DFT results

Al<sub>2</sub>MgO<sub>4</sub> (Cmcm) | SOGGA11 | volume: 9 Å³/atom; vs observed: Al2MgO4 (Fd-3m): volume = 9.45 Å³/atom (diffraction)
CuLi (Pm-3m) | BEEF-vdW | density of states within about 0.2 eV of the Fermi energy: 0.299 states/eV per atom
Rb<sub>3</sub>ClBr<sub>2</sub> (P-3m1) | PBEsol+SOC | lowest Γ-point phonon frequency excluding acoustic modes (imaginary reported as negative): 47.14 1/cm
Al<sub>5</sub>Ru (P-62m) | MACE-MPA-0 (machine-learned potential) | volume: 15 Å³/atom
Ti<sub>2</sub>ZrS<sub>5</sub>Se (Cm) | rVV10 | E<sub>f</sub>: -1.4 eV per atom
Ga<sub>3</sub>Zn<sub>3</sub>Te<sub>2</sub>SeI<sub>3</sub> (P31m) | r2SCAN+D3(BJ) | volume: 30 Å³/atom
SrNi3Si2 (P6/mmm) | SevenNet-0 (machine-learned potential) | lowest Γ-point phonon frequency excluding acoustic modes (imaginary reported as negative): 40.25 1/cm
Ag<sub>2</sub>SrS<sub>2</sub> (I4/mmm) | MN15-L | directional harmonic mean hole mass ⟨1/m<sub>h</sub>*⟩⁻¹: 0.685 m_e
AlGa<sub>2</sub>InSb<sub>3</sub>As (Amm2) | SCAN (remark: doubtful: it includes the strain energy of another functional's geometry) | E<sub>f</sub>: -0.2 eV per atom
Sn<sub>3</sub>Cd<sub>5</sub>Se<sub>8</sub> (R-3m), ε<sub>biax</sub> = +3% in the (0001) plane | DFT (PBEsol) (remark: without LO-TO splitting) | highest phonon wavenumber at q = 0 (without LO–TO splitting): 147 1/cm
PtCoSi (F-43m) | DFT (r2SCAN) | electron-phonon coupling constant λ: 0.149 | electron mean free path λ (300 K): 23.12 nm
ZnRu<sub>3</sub>V<sub>2</sub> (P4/mmm) | DFT (PBEsol) (remark: without LO-TO splitting) | highest phonon wavenumber at q = 0 (without LO–TO splitting): 285 1/cm
ZrV2Ru3 (P4/mmm) | OFR2 | theoretical bandgap: 0.0 eV
Sb<sub>2</sub>S<sub>2</sub>Se (R-3m), under 1.5 GPa | rVV10 | volume: 25 Å³/atom
Al<sub>2</sub>MgGeN<sub>4</sub> (I-42m) | TPSS (remark: doubtful: it includes the strain energy of another functional's geometry) | E<sub>f</sub>: -1.0 eV per atom
MgCd3Te4 (P3m1) | DFT (LDA) | volume: 33 Å³/atom
CuAgPtHf (I-4m2) | PET-MAD-S 1.6 (machine-learned potential) | Voigt–Reuss–Hill shear modulus: 51.24 GPa | VRH-averaged elastic modulus E: 139.1 GPa | single-crystal elastic constant C11: 187.5 GPa | single-crystal elastic constant C12: 149.7 GPa | single-crystal elastic constant C13: 135.6 GPa | single-crystal elastic constant C33: 250.6 GPa
AgHg2AlTe4 (I-42m), at 3 GPa | r2SCAN0 | theoretical bandgap: 2.0 eV
GaIn<sub>2</sub>Y<sub>6</sub>P<sub>3</sub> (C2/m) | N12 | density of states within about 0.4 eV of the Fermi energy: 0.494 states/eV per atom | energy of mixing ΔE<sub>mix</sub> (reference states: Y<sub>2</sub>InP and Y<sub>2</sub>GaP, both in space group R-3m): 12.38 meV per atom
InZnY<sub>2</sub> (P4/mmm), uniaxially strained by +2.4% along [001], zero transverse strain | MACE-MPA-0 (machine-learned potential) (remark: without LO-TO splitting) | highest phonon wavenumber at q = 0 (without LO–TO splitting): 127 1/cm
TiNbVW (F-43m), at 3 GPa | hybrid DFT (HSE06) | lowest Γ-point phonon frequency excluding acoustic modes (imaginary reported as negative): 150.7 1/cm
SrPbCu2O2S2 (P3m1) | HSEsol+SOC | theoretical bandgap: 0.0 eV
2H-MoTe2 (P63/mmc), +0.5% uniaxial strain along [11-20] | rev-vdW-DF2 | lowest Γ-point phonon frequency excluding acoustic modes (imaginary reported as negative): 24.56 1/cm
W<sub>2</sub>Se<sub>3</sub>Te (Imm2) | rVV10 | E<sub>f</sub>: -0.3 eV per atom